Q: What does r²SCAN give for Fe₀.₈₃Co₀.₀₅P₀.₁₂ metallic glass (remark: a learned potential made the glass)?
A: The Young's modulus is 120.431 GPa.

Task: estimate the PBE0 result for N on the O site in rhombohedral LaAlO₃ (space group R-3c).
Answer: metastable (3+/2+) CTL above the VBM 1.72 eV, metastable (2+/+) CTL above the VBM 1.76 eV and metastable (+/0) CTL above the VBM 1.64 eV

Task: estimate the r²SCAN result for the 193Ir Mössbauer spectrum of IrZn3 (space group P63/mmc).
Answer: quadrupole splitting ΔE_Q of Ir -0.58 mm/s, V_zz(Ir) -3.75 ×10²¹ V/m² and EFG asymmetry parameter η at the Ir site 0.00

Q: What does HSE06 + SOC give for holes in ZnS (space group P3m1)?
A: The thermopower at 600 K for a doping level of 1e+18 cm⁻³ is 665 uV/K, the thermopower at 600 K for a doping level of 1e+19 cm⁻³ is 467 uV/K, the thermopower at 600 K for a doping level of 1e+20 cm⁻³ is 276 uV/K and the thermopower at 600 K for a doping level of 1e+21 cm⁻³ is 113 uV/K.

Q: What does r²SCAN give for the 193Ir Mössbauer spectrum of Ni3RhIr (space group P-1)?
A: The quadrupole splitting ΔE_Q of Ir is 0.43 mm/s, the V_zz(Ir) is 2.76 ×10²¹ V/m² and the EFG asymmetry parameter η at the Ir site is 0.33.

Task: estimate the r²SCAN result for Ga6 Ni1 Pt1 (space group C2/m).
Answer: V_zz(Pt) 10.6 ×10²¹ V/m² and EFG asymmetry parameter η at the Pt site 0.64

Q: What does r2SCAN with HSE06 band edges give for Pb on the Bi site in Bi3 Ga5 O12 (space group Ia-3d) (at the allowed chemical potentials that minimize its formation energy)?
A: The formation energy (charge +1, Fermi level at VBM) is -0.38 eV and the formation energy (charge 0, Fermi level at VBM) is 0.80 eV.

Task: estimate the r2SCAN with HSE06 band edges result for a Bi antisite on the In site in perovskite BiInO₃ (space group Pna2₁) (at the allowed chemical potentials that minimize its formation energy) (remark: further charges may be stable).
Answer: defect formation energy with E_F halfway between the VBM and CBM 0.64 eV

Task: estimate the r2SCAN + SOC result for Cr5 Ir1 (space group P4/mmm).
Answer: magnetocrystalline anisotropy K -6.02 MJ/m³ and magnetic anisotropy energy (MAE) -0.59 meV per magnetic atom

Q: What does HSE give for Cr2 Nb1 O9 Sr3 (space group P-3m1)?
A: The highest Cr on-site moment magnitude within atom-centered spheres is 2.23 μ_B.

Q: What does r²SCAN give for the Si₃Ge/amorphous Al₀.₈Ti₀.₂O₁.₆ interface (remark: a learned potential made the glass; this method failed its lab check)?
A: The density ρ of the insulating film is 3.134 g/cm3 and the electronic dielectric constant of the gate insulator is 3.111.

Q: What does r2SCAN+DMFT on the frontier bands at 600 K, paramagnetic give for Ge2 Mn1 Na2 Se6 (space group I4/mcm) (cell and ions relaxed in r2SCAN+rVV10)?
A: The theoretical band gap is 2.30 eV.
Measurements on it find an optical gap of 1.93 eV (an indirect gap, at an unstated temperature, by UV-vis-NIR spectroscopy).

Task: estimate the r²SCAN result for K2NiF4-type Ba₂RuO₄ (space group I4/mmm).
Answer: Curie point temperature 120 K, magnetic transition temperature from mean-field theory (MFT) 415 K and magnon bandwidth 368 meV

Q: What does r2SCAN+U give for BaCo(SO4)2 (space group P-1) (at 300 K)?
A: The frequency at 50% cumulative lattice thermal conductivity is 63 cm⁻¹ and the frequency at 90% cumulative lattice thermal conductivity is 230 cm⁻¹.

Task: estimate the r2SCAN + SOC result for In1 Mg1 O4 V1 (space group P4₁22).
Answer: magnetocrystalline anisotropy K -0.21 MJ/m³ and magnetic anisotropy energy (MAE) -0.11 meV per magnetic atom

Q: What does r2SCAN+rVV10 with HSE06 band edges give for the H interstitial in Ba2 O1 Te1 (space group P4/nmm) (at the allowed chemical potentials that minimize its formation energy)?
A: The defect formation energy with E_F halfway between the VBM and CBM is 0.31 eV.

Q: What does r2SCAN+rVV10 give for Hg1 S3 Sb1 Tl1 (space group P2₁/m)?
A: The EFG asymmetry parameter η at the Tl site is 0.13, the V_zz(Hg) is 52.5 ×10²¹ V/m², the EFG asymmetry parameter η at the Hg site is 0.15, the magnitude of the Hg quadrupole coupling constant is 491 MHz and the highest nuclear quadrupole resonance frequency of mercury is 246 MHz.

Task: estimate the r²SCAN result for Cu3 O4 Si1 (space group I-42m).
Answer: reflection dip wavelength λ_dip 740 nm and minimum reflectance of the dip 6 %

Q: What does r²SCAN give for the Ge/amorphous Al₀.₈Mg₀.₂O₁.₄ interface (remark: a learned potential made the glass; this method failed its lab check)?
A: The density ρ of the insulating film is 2.905 g/cm3 and the electronic dielectric constant of the gate insulator is 2.667.

Q: What does r²SCAN give for Al2 Ir2 Sc1 (space group P4/mbm)?
A: The magnitude of the Ir quadrupole coupling constant is 537 MHz and the highest nuclear quadrupole resonance frequency of iridium is 268 MHz.

Q: What does r²SCAN give for the 197Au Mössbauer parameters of Au1 Nb2 Ni9 (space group P4/mmm)?
A: The quadrupole splitting ΔE_Q of Au is -0.16 mm/s, the V_zz(Au) is -1.53 ×10²¹ V/m² and the EFG asymmetry parameter η at the Au site is 0.00.

Task: estimate the r2SCAN + SOC result for conduction-band electrons in C₂H₈NNaO₆P₂ (space group P-1).
Answer: thermopower at 300 K for a doping level of 1e+21 cm⁻³ -23 uV/K

Task: estimate the r²SCAN result for N3 Sn1 Th3 (space group C2/m).
Answer: formation energy per atom -1.63 eV atom⁻¹

Task: estimate the r2SCAN+U result for Co1 O14 S2 Te2 Y2 (space group P-1) (at 300 kelvin).
Answer: lattice thermal conductivity along the a axis 2.7 W m-1 K-1, b-axis lattice thermal conductivity 1.9 W m-1 K-1 and κ_ph ∥ c 1.9 W m-1 K-1

Q: What does r²SCAN give for Au2 In3 Pd2 (space group Cmmm)?
A: The magnitude of the Au quadrupole coupling constant is 139 MHz and the highest nuclear quadrupole resonance frequency of gold is 77.5 MHz.

Task: estimate the r2SCAN with HSE06 band edges result for a vacant In site in Al3 As4 In1 (space group P-43m) (at the allowed chemical potentials that minimize its formation energy).
Answer: defect formation energy with E_F halfway between the VBM and CBM 2.71 eV

Q: What does HSE06 + SOC give for BaCu2P4 (space group Fddd)?
A: The thermoelectric power of the undoped crystal at 300 K is 0 uV/K.

Q: What does r²SCAN give for Pt14AuIn (space group Amm2)?
A: The V_zz(Au) is 13.5 ×10²¹ V/m², the EFG asymmetry parameter η at the Au site is 0.64, the magnitude of the Au quadrupole coupling constant is 179 MHz and the highest nuclear quadrupole resonance frequency of gold is 95.3 MHz.

Q: What does GW (G₀W₀@r2SCAN) give for RhAs2 (space group P21/c)?
A: The theoretical band gap is 0.56 eV.
Experimentally, RhAs2 (P21/c) has an optical gap of 1.15 eV (300 K, direct).

Q: What does r2SCAN+rVV10 give for Ba6 I3 Ir1 S2 (space group C2/m)?
A: The formation energy per atom is -1.69 eV atom⁻¹.

Q: What does r2SCAN + SOC give for Nb6VAl (space group Cmmm)?
A: The V orbital moment for magnetization along the b axis is -0.041 μ_B and the local orbital moment on V for spin quantisation along the a axis is -0.044 μ_B.

Q: What does r²SCAN give for CaAuSb (space group P63/mmc)?
A: The magnitude of the Au quadrupole coupling constant is 467 MHz and the highest nuclear quadrupole resonance frequency of gold is 234 MHz.